compound & space group & system & experimental value & method & remark & result \\
\hline
orthorhombic ordered Ga0.5Al0.5As & Pmn21 & - & - & GGA-PBE & - & lattice constant a 4.064 Å; lattice constant b 8.127 Å; lattice constant c 5.731 Å; density 4.325 g/cm³; mean distance to the nearest neighbour 2.483 Å \\
rhombohedral SrAl2HfO6 & R32 & - & - & GGA-PBE & - & formation energy -3.0 eV/atom \\
monoclinic ordered PtNiGe0.5Si1.5 & Pm & -0.8% biaxial strain in the (010) plane & - & PET-OMat-S (machine-learned potential) & - & volume 14 Å³/atom \\
hexagonal ordered Sn0.5Ge0.5 & P63mc & - & - & DFT-LDA & doubtful & density of states within about 0.2 eV of the Fermi level 0.048 states/eV per atom \\
ScGe2SbS5 & P3m1 & - & - & rev-vdW-DF2 & - & density 4.079 g/cm³; mean distance to the nearest neighbour 2.628 Å; lattice constant a 3.808 Å; lattice constant c 15.31 Å; mean distance from the S site to its first shell of neighbours 2.705 Å \\
monoclinic ordered MgSn0.5Ge0.5N2 & Pc & - & - & PET-MAD-S 1.6+D3(BJ) (machine-learned potential) & without LO-TO splitting & highest zone-center phonon frequency 740 cm-1 \\
tetragonal V2OTeI2 & P4mm & at 2 GPa & - & rev-vdW-DF2 & - & volume 22 Å³/atom \\
AgNbO3 & Pm-3m & - & a = 3.96 Å (cubic Pm-3m, 903 K); AgNbO3 (phase not stated): density = 6.8 g/cm³ (theoretical (X-ray) density) & GGA-PBEsol & - & density 6.716 g/cm³; mean distance to the nearest neighbour 2.137 Å; lattice constant a 3.947 Å; mean distance from the Nb site to its 6 nearest neighbours 1.974 Å \\
LiPbAlBi2 & Pmmm & +2.4% biaxial strain in the (001) plane & - & DFT-LDA & doubtful: the k-mesh, or the interpolation on it, may be too coarse & density of states within about 0.2 eV of the Fermi level 0.565 states/eV per atom \\
trigonal CaGa2H2 & P-3m1 & - & - & r²SCAN & - & volume 14 Å³/atom \\
orthorhombic ordered Si0.5Sn0.5 & Pmma & -0.8% biaxial strain in the (001) plane & - & PET-MAD-S 1.6 (machine-learned potential) & - & lowest optical phonon at the zone centre (negative if imaginary) 77.35 cm⁻¹ \\
Na & Im-3m & - & - & r²SCAN & - & density of states within about 0.2 eV of the Fermi level 0.442 states/eV per atom; mean Fermi velocity 11.21 10⁵ m/s \\
hexagonal iron(II) selenide & - & -0.75% biaxial strain in the (0001) plane & - & revTPSS & - & net magnetic moment 1.2 μB/atom \\
rhombohedral Zr5C2N3 & R-3m & - & - & GGA-PBEsol & - & formation energy -1.6 eV/atom \\
ordered W0.5Mo0.5Se0.75S0.25Te & - & two-dimensional crystal, +1% biaxial strain in its plane & - & r²SCAN & - & mean electron effective mass 0.44 m_e \\
SbGaS2Te & Imm2 & at 1 GPa & - & PET-OMAD-S (machine-learned potential) & - & volume 28 Å³/atom \\
orthorhombic ZrFe6Si6 & Cmmm & +1.5% uniaxial strain along [1-100] & - & GGA-PBE & doubtful & longest distance from Fe to its first shell of neighbours 2.583 Å; mean transverse strain -0.362 % \\
BaPbF2I2 & R-3m & - & - & DFT-LDA & - & computed smallest direct gap 2.363 eV \\
orthorhombic SnO (tin monoxide) & Cmce & - & - & r2SCAN+rVV10 & - & hole mass (harmonic mean over directions) 0.714 m_e \\
tetragonal TaP (tantalum phosphide) & I41md & - & bulk modulus = 225 GPa (synchrotron XRD in a diamond anvil cell) & DFT-LDA & - & bulk modulus 227 GPa \\
orthorhombic IrNiGe2 & Pmn21 & -2% biaxial strain in the (001) plane & - & GGA-PBEsol & - & longest distance from Ge to its first shell of neighbours 2.615 Å; strain normal to the (001) plane 2.469 % \\
tetragonal RbLaPb2O6 & P4/mmm & - & - & MACE-MPA-0 (machine-learned potential) & - & shear modulus (Hill average) 55.05 GPa; Young's modulus (Hill average) 141.2 GPa; elastic constant C11 197.8 GPa; elastic constant C12 59.08 GPa; elastic constant C13 62.97 GPa; elastic constant C33 208.2 GPa \\
rhombohedral W3Nb4 & R-3m & - & - & GGA-PBEsol & - & density 12.76 g/cm³; mean distance to the nearest neighbour 2.725 Å; lattice constant a 3.038 Å; lattice constant c 45.07 Å; mean distance from the Nb site to its 12 nearest neighbours 2.923 Å \\
monoclinic ordered Ge0.5Si2.5N4 & Pm & -2.4% biaxial strain in the (001) plane & - & HSE06@PBE & - & computed smallest direct gap 5.708 eV \\